First-principles data

In the lab, PbTiO3 (I4/m) shows a volume of 14.65 Å³/atom (293 K, diffraction). At the PBEsol level, pre-perovskite PbTiO3 [I4/m] shows a V/N of 14.5 Å³/atom.

According to PBE, WMoAl10 [P312] (+2% uniaxial strain along [11-20]) has a density of states N(E) averaged over approximately EF ± 0.4 eV of 0.196 states/eV per atom.

According to PBE+U, YMn₂O₄ [C2/c, no. 15] (remark: not the ground state) has a maximum local spin moment of 4.579 μ_B.

At the r²SCAN+rVV10 level, CoNi₃GeSi₃ [Pm, no. 6] (remark: doubtful: it includes the strain energy of another functional's geometry) shows a formation energy from the elements of -0.42 eV atom⁻¹.

According to revPBE, a two-dimensional (2D) nanosheet of ZrNCl has an electron affinity (EA) of 4.51 eV.

At the PBE level, In₂AlP₂As [P3m1, no. 156] (at 1 GPa) (remark: without LO-TO splitting) shows a maximum zone-center phonon frequency (no LO-TO splitting) of 419 cm^-1.

In experiments on unstrained LiAlO2 (P41212), the volume is 10.52 Å³/atom (diffraction). According to rigid-ion Morse (force field), LiAlO₂ [P4₁2₁2, no. 92] (+0.8% biaxial strain parallel to (001)) has a V/N of 10.1 Å³/atom.

According to PBEsol, Ba₂AlTaO₆ [Fm3̄m, no. 225] (input structure in space group C2/m) has a V/N of 12.5 Å³/atom.

When CO2 (solid, Pa-3) is measured, the density is 1.627 g/cm³ (143 K). At the PBEsol level, CO₂ [P4₂/mnm, no. 136] shows a density of 2.717 g/cc, an average nearest-neighbor distance of 1.463 Å, a lattice parameter a of 5.010 Å, a lattice parameter c of 2.143 Å and an average nearest-neighbor distance at the 6-coordinate C site of 1.690 Å.

At the r²SCAN+rVV10 level, FeSe [P6₃mc, no. 186] shows a magnetic moment per atom of 1.32 Bohr magnetons per atom.

According to PBEsol, body-centered cubic W has a density of states N(E) averaged over approximately EF ± 0.2 eV of 0.459 states/eV per atom and an average Fermi velocity of 7.958 10⁵ m/s.

Measurements on unstrained ZnTe (F-43m) find a volume of 28.22 Å³/atom (diffraction). According to SevenNet-0 (machine-learned potential), ZnTe [F4̄3m, no. 216] (-1.2% biaxial strain parallel to (001)) has a V/N of 29.3 Å³/atom.